{"compound": "BiSbS3", "system": "nanosheet, +0.8% in-plane biaxial strain", "method": "HSE06@PBE", "remark": "doubtful", "ionization potential [eV]": 6.40}
{"compound": "GaGeSbSe4", "space_group": "I-4m2", "method": "LDA", "density of states within about 0.2 eV of the Fermi energy [states/eV per atom]": 0.312}
{"compound": "SrTlVO4", "space_group": "P212121", "experiment": "volume 15.83 Å³/atom (diffraction)", "method": "PBE+U", "mean atomic volume [Å³/atom]": 16.6}
{"compound": "Ag2PbPBr", "space_group": "Cmmm", "system": "in the K2PbPBr lattice", "method": "r2SCAN", "calculated energy band gap [eV]": 0.00}